* sudburyite (palladium antimonide) (P6_3/mmc, hexagonal), (11-20) face, 8.1 Å thick film: revPBE density of states within about 0.2 eV of the Fermi level 0.487 states/eV per atom
* TiVO4 (titanium vanadium oxide) (Cmmm, orthorhombic), (010) face, 6.5 Å thick film: DFT (LDA) density of states within about 0.2 eV of the Fermi level 0.332 states/eV per atom, spin polarisation near the Fermi level 96.14 %, largest spin moment on one atom 0.914 μB
* rock-salt chromium monotelluride, (001) face, 11.4 Å thick film: BLYP density of states within about 0.2 eV of the Fermi level 0.531 states/eV per atom, spin polarisation near the Fermi level 96.51 %, largest spin moment on one atom 3.801 μB
* intermetallic TaW (Cmmm, orthorhombic): DFT-PBE density of states within about 0.2 eV of the Fermi level 0.756 states/eV per atom, mean Fermi velocity 6.341 10⁵ m/s
* intermetallic FeCo2 (P-3m1, trigonal), (0001) face, 18.5 Å thick film: DFT-PBEsol density of states within about 0.2 eV of the Fermi level 1.191 states/eV per atom, spin polarisation near the Fermi level -71.69 %, largest spin moment on one atom 2.533 μB
* intermetallic MgAl (R-3m, rhombohedral): DFT-PBEsol density of states within about 0.2 eV of the Fermi level 0.415 states/eV per atom, mean Fermi velocity 11.84 10⁵ m/s
* intermetallic GaAl (C2/m, monoclinic), (100) face, 18.9 Å thick film: DFT (LDA) (remark: doubtful: the k-mesh, or the interpolation on it, may be too coarse) density of states within about 0.2 eV of the Fermi level 0.374 states/eV per atom
* 1T'-tantalum ditelluride (C2/m, monoclinic): rev-vdW-DF2 density of states within about 0.2 eV of the Fermi level 0.379 states/eV per atom
* Ge1 Pd2 Si1 (P2_1, monoclinic), (100) face, 9.8 Å thick film: DFT-PBEsol density of states within about 0.2 eV of the Fermi level 0.347 states/eV per atom
* LiCa2Mg (Fm-3m), (110) surface, 11.2 Å film: DFT-PBE (remark: doubtful) density of states within about 0.2 eV of the Fermi level 0.974 states/eV per atom
* manganese diboride (P6/mmm, hexagonal): DFT-PBE (remark: not the ground state) density of states within about 0.2 eV of the Fermi level 0.317 states/eV per atom, mean Fermi velocity 4.899 10⁵ m/s, spin polarisation near the Fermi level 0.68 %, largest spin moment on one atom 1.784 μB [measured: ordered moment = 2.6 μB (for Mn, by neutron diffraction)]
* InGa (Pm-3m), (110) surface, 15.0 Å film: LDA (VWN) (remark: doubtful) density of states within about 0.2 eV of the Fermi level 0.394 states/eV per atom
* intermetallic NbMo, (100)-oriented slab, approx. thickness 8 Å, Re instead of the outermost Mo: DFT-PBE (remark: doubtful) density of states within about 0.2 eV of the Fermi level 0.965 states/eV per atom
* ZrWC2 (zirconium tungsten carbide) (P-6m2, hexagonal), (11-20) face, 4.6 Å thick film: DFT-r2SCAN density of states within about 0.2 eV of the Fermi level 0.775 states/eV per atom
* calcium copper oxychloride (I4/mmm, tetragonal), (100) face, 5.7 Å thick film: DFT-r2SCAN density of states within about 0.2 eV of the Fermi level 0.248 states/eV per atom
* 4H-silver, (0001) face, 7.3 Å thick film: SCC-DFTB (tight binding) density of states within about 0.2 eV of the Fermi level 0.369 states/eV per atom
* platinum monogermanide, (010)-oriented slab, approximately 7 Å thick: DFT-PBE density of states within about 0.2 eV of the Fermi level 0.424 states/eV per atom
* aluminum, (0001)-oriented slab, approx. thickness 12 Å, Cu instead of the outermost Al: DFT-PBE (remark: doubtful) density of states within about 0.2 eV of the Fermi level 0.329 states/eV per atom
* C40 niobium disilicide (P6_222, hexagonal), (0001) face, 10.9 Å thick film: r2SCAN+rVV10 density of states within about 0.2 eV of the Fermi level 0.731 states/eV per atom
* PdPt5Ge3 (palladium platinum germanide) (Amm2, orthorhombic), (010) face, 11.6 Å thick film: DFT-PBE density of states within about 0.2 eV of the Fermi level 0.335 states/eV per atom
* Pd (Fm-3m), (001) surface, 13.6 Å film: PW91 density of states within about 0.2 eV of the Fermi level 2.131 states/eV per atom
* HfTiSi2 (hafnium titanium silicide), (010)-oriented slab, approximately 10 Å thick, indexed in the unit cell of the ordered structure: RPBE density of states within about 0.2 eV of the Fermi level 0.693 states/eV per atom
* LaTe, (001) film, about 10 Å thick, with Y for the outermost La: DFT-PBEsol density of states within about 0.2 eV of the Fermi level 0.540 states/eV per atom
* TiCu, (001) film, about 12 Å thick, with Ni for the outermost Ti: DFT-PBE (remark: doubtful) density of states within about 0.2 eV of the Fermi level 0.785 states/eV per atom